Computed values

GGA-PBEsol gives ordered Ge₀.₅Si₂.₅N₄ (I4̄, no. 82) a volume of 9.9 Å³/atom.

PBE+D3(BJ) predicts that 1T-TiTe2 (P-3m1) has a density of states within about 0.2 eV of the Fermi level of 0.474 states/eV per atom, a mean Fermi velocity of 4.586 10⁵ m/s, a Drude plasma energy (mean over directions) of 3.478 eV, a Drude plasma energy (in the basal plane) of 3.941 eV, a resistivity times mean free path, ρλ (mean over directions) of 20.50 10⁻¹⁶ Ω m² and a resistivity times mean free path, ρλ (in the basal plane) of 15.94 10⁻¹⁶ Ω m².

GGA-PBEsol gives In₂Cd₃SnO₈ (Cm, no. 8) an energy of formation of -1.36 eV/atom.

GGA-PBE gives Ta₃AlC₂ (P6₃/mmc, no. 194) (biaxial ε∥ = -2%, (0001) plane) a volume of 13.0 Å³/atom. Experimentally, unstrained Ta3AlC2 (P63/mmc) has a volume of 13.32 Å³/atom (293 K, diffraction).

DFT-LDA gives W₂SSeTe₂ (P3m1, no. 156) (biaxial ε∥ = -1.5%, (0001) plane) a mean electron mass of 0.47 m_e.

SevenNet-0 (machine-learned potential) gives ErVC₂ (R3̄m, no. 166) an energy of formation of -0.40 eV/atom.

GGA-PBE predicts that CuCNS (P6₃mc, no. 186) has a volume of 17.7 Å³/atom. In the lab, CuCNS (Pbca) shows a volume of 16.53 Å³/atom (diffraction).

DFT-LDA predicts that a 2D slab of ordered Cd₀.₅Hg₀.₅Br₂ has an ionization energy of 7.11 eV.